Q: What does r2SCAN+rVV10 give for MnTe5F (space group P-1)?
A: The theoretical VBM–CBM gap is 0.00 eV.

Task: estimate the MS-PBEl result for 1T-niobium(IV) selenide (space group P-3m1) (under uniaxial strain of +2.4% in the [1-100] direction).
Answer: theoretical VBM–CBM gap 0.00 eV
In experiments on unstrained NbSe2 (P63/mmc), the band gap is 0 eV (a metal, no gap).

Task: estimate the HSE12s result for FeHf2N (space group P6_3/mmc).
Answer: theoretical VBM–CBM gap 0.00 eV

Task: estimate the HSE06+D3 result for Pt2SnS4Se2 (space group P3m1) (biaxially strained by -0.75% in the (0001) plane).
Answer: theoretical VBM–CBM gap 1.36 eV

Q: What does HSE give for barium orthovanadate (Ba3V2O8) (space group C2/m)?
A: The theoretical VBM–CBM gap is 5.47 eV.
Measurements on Ba3V2O8 (rhombohedral, R-3m) find an optical gap of 4.0 eV (fundamental absorption boundary, optical absorption).

Task: estimate the r²SCAN result for Co4NiAl3 (space group P4mm) (+3.38% shear strain between [001] and [100]).
Answer: theoretical VBM–CBM gap 0.00 eV

Task: estimate the LAK result for Al2Sr3Ge2 (space group Immm).
Answer: theoretical VBM–CBM gap 0.00 eV

Q: What does HSE12s give for Co5IrSc6 (space group Cmmm)?
A: The theoretical VBM–CBM gap is 0.00 eV.

Task: estimate the HSE result for Zn2BeSe2Te (space group P3m1) (+2.25% biaxial strain parallel to (10-10), zero out-of-plane strain).
Answer: theoretical VBM–CBM gap 1.40 eV

Q: What does HSE give for MoPt (space group Pmma)?
A: The theoretical VBM–CBM gap is 0.00 eV.

Task: estimate the DFT-LDA result for molybdenum hemicarbide (Mo2C) (space group Pnma).
Answer: theoretical VBM–CBM gap 0.00 eV
In the lab, MoC0.5 (alloy, β, hexagonal, P63/mmc) shows a band gap of 0 eV (a metal, no gap).

Task: estimate the HSE result for GaHg2CuSe3S (space group P1).
Answer: theoretical VBM–CBM gap 0.61 eV